Computed values

Crystal; Space group; Method; Computed band gap with SOC [eV]; experiment
hexagonal Sn2TaS2; P6_3/mmc, no. 194; HSE06; 0.00; -
trigonal Sc2HfIr2; P-3m1, no. 164; r2SCAN; 0.00; -
cubic ScTiIrCu; F-43m, no. 216; r2SCAN; 0.00; -
Cs4Th3PuS8; R-3m; r2SCAN+rVV10; 0.00; -
orthorhombic Na2In; C222_1, no. 20; HSE06; 0.00; -
Hf2Pd2In; P4/mbm; r2SCAN; 0.00; -
hexagonal TaVGe; P-62m, no. 189; r2SCAN; 0.00; -
hexagonal Pt2PTe2; P6_3/mmc, no. 194; r2SCAN+rVV10; 0.00; -
monoclinic YBiFe6(BO3)8; P2, no. 3; HSE06; 3.45; -
orthorhombic La5BiSb4; Immm, no. 71; HSE06; 0.00; -
tetragonal Hf2RhCu3; P4mm, no. 99; r2SCAN; 0.00; -
monoclinic Ag3IrI2Cl6; C2/m, no. 12; r2SCAN+rVV10; 0.00; -
hexagonal InMoS2; P6_3/mmc, no. 194; HSE06; 0.00; -
trigonal InTa2S6; P-3m1, no. 164; r2SCAN; 0.00; -
triclinic CsHg2MnI8; P-1, no. 2; r2SCAN+U+rVV10; 0.00; -
hexagonal Zr5Sb3; P6_3/mcm, no. 193; r2SCAN; 0.00; band gap = 0 eV (metallic, no gap)
orthorhombic CaY3Au2; Pmc2_1, no. 26; r2SCAN; 0.00; -
orthorhombic CrPd4Au; Pmmm, no. 47; r2SCAN; 0.00; -
triclinic CaHf15O31; P1, no. 1; HSE06; 5.00; -
tetragonal Pd6ZnSb; P4/mmm, no. 123; r2SCAN; 0.00; -
monoclinic Ge3Te4; C2/m, no. 12; HSE06; 0.00; -
cubic CaMgAuZn; F-43m, no. 216; r2SCAN; 0.00; -
orthorhombic InBi5; Cmmm, no. 65; r2SCAN+rVV10; 0.00; -
cubic TaAl28; I-43m, no. 217; r2SCAN; 0.00; -